IrPtSn₄ (space group #123) by GGA-PBEsol -> atomic volume 21.7 Å^3/atom
MoPt2 (space group Immm), -0.8% biaxial strain in the (100) plane by PET-OMat-S (machine-learned potential) -> atomic volume 15.2 Å^3/atom; vs experiment: unstrained MoPt2 (Immm): volume = 15.06 Å³/atom (diffraction)
AgCdPO₄ (space group #82) by GGA-PBEsol -> atomic volume 15.6 Å^3/atom
Ti3TaAl4 (space group C2) by BEEF-vdW -> atomic volume 16.4 Å^3/atom
AgCu8 (space group I4/mmm) by r2SCAN+rVV10 -> atomic volume 11.9 Å^3/atom
Ta2CrIr (space group P4/mmm), at 16 GPa by DFT-LDA -> atomic volume 14.1 Å^3/atom
PtCo4Pd (space group P2/m) by r²SCAN -> atomic volume 12.5 Å^3/atom
Li2PbS3 (space group Imm2) by DFT-LDA -> atomic volume 21.7 Å^3/atom
Cd4ZnS4Se (space group R3m) by Stillinger-Weber (force field) -> atomic volume 24.4 Å^3/atom
YTaB₄ (space group #191) by PET-OMat-S (machine-learned potential) -> atomic volume 10.4 Å^3/atom
Pt4AsP6N (space group P1) by PET-OMAD-S (machine-learned potential) -> atomic volume 15.1 Å^3/atom
CuC₂NH₂Br (space group #2), -1.2% (010) biaxial strain by rVV10 -> atomic volume 13.6 Å^3/atom; vs experiment: unstrained CuC2NH2Br (P-1): volume = 13.89 Å³/atom (120 K, diffraction)
ordered AlAs₀.₂₅Sb₀.₇₅ (space group #38), at 1 GPa by r²SCAN -> atomic volume 27.4 Å^3/atom
PbSnSSe (space group #160), at 1 GPa by CAM-B3LYP (remark: doubtful: it relaxed to a cell whose proportions differ from the given one's by over 8%) -> atomic volume 28.5 Å^3/atom
SrMgS₂O₈ (space group #148) by DFT-LDA -> atomic volume 10.9 Å^3/atom
Cd2AgAlTe4 (space group I-42m) by GGA-PBEsol -> atomic volume 32.0 Å^3/atom
MgZn₅S₃Se₃ (space group #156) by r²SCAN -> atomic volume 21.6 Å^3/atom
hexagonal gallium phosphide, -0.75% (112̄0) biaxial strain by DFT-LDA -> atomic volume 19.9 Å^3/atom; vs experiment: unstrained GaP (F-43m): volume = 20.24 Å³/atom (diffraction)
NbV₃Ni₄ (space group #107) by GGA-PBEsol -> atomic volume 12.3 Å^3/atom
TaNbVW (space group #216) by mBEEF -> atomic volume 15.7 Å^3/atom
SrYGa4 (space group I-4m2) by OFR2 -> atomic volume 22.1 Å^3/atom
ordered GaAs₀.₅Sb₀.₅ (space group #156) by DFT-LDA -> atomic volume 24.9 Å^3/atom
CoZn3 (space group I4/mmm) by HSE (remark: doubtful: a missing or small moment may come from starting with too little spin, or none) -> atomic volume 12.7 Å^3/atom
Nb₂VW (space group #225) by DFT-LDA -> atomic volume 15.7 Å^3/atom